DFT results

## CdI2 (space group R3m), sheet, 1 layer
HSE06+D3(BJ) results
electron affinity χ: 3.53 eV

## CdSnAs2 (space group R-3m), (11-20) surface, 4.0 Å thin film
GGA-PBEsol results
electron affinity χ: 3.94 eV
measured: CdSnAs2 (I-42d): electron affinity 4.9 eV

## TiSiO4 (space group Cmmm), (100) surface, 15.7 Å film
GGA-PBE results
electron affinity χ: 6.52 eV

## orthorhombic Bi2Se3, (001) surface, 17.1 Å thin film
HSE06@PBE results
electron affinity χ: 4.15 eV

## PbGeSe2, nanosheet
HSE results
remark: doubtful
electron affinity χ: 3.66 eV

## GeSSe (space group P3m1), nanosheet, 1 ML
PBE+D3(BJ) results
remark: doubtful
electron affinity χ: 5.48 eV

## ordered PbS0.8Se0.2 (space group C2/m), (100) surface, 12.3 Å thin film
GGA-PBE results
electron affinity χ: 3.78 eV

## CuPN2 (space group I-42d), (110) surface, 9.3 Å film
PBE+D4 results
electron affinity χ: 4.07 eV

## Ga3TeSe2, nanosheet
GGA-PBE results
electron affinity χ: 4.02 eV

## Zn3SeTe2 (space group P3m1), (11-20) surface, 4.2 Å thin film
HSE06@PBE results
electron affinity χ: 2.78 eV

## ordered InSe0.75S0.25 (space group Cm), nanosheet, 2 ML
PBE+D3(BJ) results
remark: doubtful
electron affinity χ: 4.66 eV

## Pt4Tl2Bi3I3 (space group Cm), nanosheet, 1 ML
LDA results
remark: doubtful
electron affinity χ: 3.78 eV

## ordered Hg0.5Zn0.5Se (space group P3m1), (11-20) surface, 6.2 Å thin film
revPBE results
electron affinity χ: 3.92 eV

## Sn2SSe (space group Amm2), sheet, 2 layers
rev-vdW-DF2 results
remark: doubtful
electron affinity χ: 3.58 eV

## SrCaBr4 (space group R-3m), (11-20) surface, 7.8 Å film
RPBE results
electron affinity χ: 2.03 eV

## Pb2SeS (space group P4/mmm), (110) surface, 9.2 Å film
GGA-PBE results
electron affinity χ: 3.70 eV

## SnPtS2Se2 (space group Pm), nanosheet, 1 ML
HSE results
remark: doubtful
electron affinity χ: 4.77 eV

## CuPt-ordered Ga2AsSb (space group R3m), (11-20) surface, 8.3 Å film
GGA-PBEsol results
electron affinity χ: 3.99 eV

## 3R-MoS2 (space group R3m), nanosheet, 2 ML
LDA results
remark: doubtful
electron affinity χ: 4.42 eV
measured: MoS2 (P63/mmc): electron affinity 4 eV

## demicheleite-(I) (BiSI), (010) surface, 6.3 Å thin film
BLYP results
electron affinity χ: 3.65 eV
measured: BiSI (Pnma): electron affinity 4.3 eV (film, nanostructure, UPS ionisation energy minus optical gap)

## ferroelectric NaNO2, (110) surface, 9.1 Å thin film
GGA-PBE results
electron affinity χ: 3.29 eV

## rutile GeO2, (100) surface, 6.6 Å thin film
HSE06@PBE results
electron affinity χ: 5.77 eV

## wurtzite AlN (space group P6_3mc), (10-10) surface, 10.8 Å thin film
LAK results
electron affinity χ: 2.79 eV
measured: AlN (wurtzite, P63mc): electron affinity 1.9 eV (298 K)

## beta-Si3N4, (0001) surface, 7.3 Å thin film
r²SCAN results
electron affinity χ: 3.71 eV
measured: Si3N4 (amorphous): electron affinity 2.1 eV

## Sc3AlN4 (space group I4/mmm), (100) surface, 6.6 Å film
GGA-PBEsol results
electron affinity χ: 3.15 eV

## ordered Sn0.5Ge0.5 (space group P-3m1), (10-10) surface, H-passivated thin film, t = 3.7 Å
GGA-PBE results
electron affinity χ: 4.32 eV

## Mo3Se2S4, neutral Se vacancy defect in a sheet, periodic cell with 36 atoms
GGA-PBE results
remark: doubtful
electron affinity χ: 4.54 eV

## ordered Cd0.5Hg0.5Te, (11-20)-oriented slab, approx. thickness: 7 Å, orientation: {110} (parent cubic basis), substitution: S for outermost Te
GGA-PBEsol results
electron affinity χ: 5.04 eV

## Cd3STe2 (space group I-4m2), (100) surface, 6.8 Å thin film
GGA-PBE results
electron affinity χ: 4.11 eV

## matlockite-type BaHCl, (100) surface, 6.5 Å thin film
GGA-PBEsol results
electron affinity χ: 1.28 eV

## Tl2As2TiS6 (space group P-3), (10-10) surface, 17.2 Å thin film
r²SCAN results
electron affinity χ: 4.36 eV

## alpha-quartz SiO2, (0001) surface, 7.4 Å thin film
HSE06@PBE results
electron affinity χ: 4.42 eV
measured: SiO2 (amorphous): electron affinity 0.9 eV (300 K, approximate)